Formula  Space group  Case  experimental value  Functional  Remark  Work function Φ [eV]
Sb2 Zn1(001) surface  #205  6.6 Å thick film  -  LDA  -  4.90
MoSSe  -  Cl substituting for Se in a sheet, 8.33% Cl  -  PBEsol  doubtful  3.91
RuCo  P2/m  (001) surface, 12.7 Å film  -  PBE  -  4.95
TaSnSe4  P2/m  sheet, 2 layers  -  LDA  -  5.62
hexagonal close-packed Rh(10-11) surface  -  6.2 Å thick film  Rh (Fm-3m): work function = 4.58 eV (effective work function)  optB88-vdW  -  5.04
C2 Si1 W1(11-20) surface  #160  9.3 Å thick film  -  PBEsol  -  4.72
Cr1 Pt3 Se8  #10  free-standing 2D crystal, 2-layer stack  -  LDA  -  5.53
Ga2 Ni1 S4  -  neutral vacancy on the sulfur sublattice (4-fold site) in a sheet, 28-atom simulation cell  -  PBE  doubtful  5.22
Ga2 La1(11-20) surface  #191  10.7 Å thick film  -  LDA  -  4.07
Ga  R-3m  (0001) surface, 12.3 Å film  Ga (Cmce): work function = 4.2 eV  r2SCAN  -  4.60
ordered In0.5Ga0.5Sb(010) surface  #8  8.6 Å thick film  -  LDA  -  4.49
ordered Zr0.5Ti0.5Cu(110) surface  #123  6.7 Å thick film  -  PBE  -  3.88
face-centered cubic Ru(111) surface  -  4.3 Å thick film  Ru (hexagonal close packed, P63/mmc): work function = 4.71 eV  PBE  -  5.10
delta-WN(11-20) surface  -  4.3 Å thick film  WN (phase not stated): work function = 5 eV  PBE  -  4.40
B20 NiSi  P213  (001) surface, 9.0 Å film  NiSi (Pnma): work function = 4.84 eV (approximate value)  r2SCAN  -  4.80
Al3 Si1 Sn1 Y2(010) surface  #8  4.1 Å thick film  -  PBEsol  -  4.19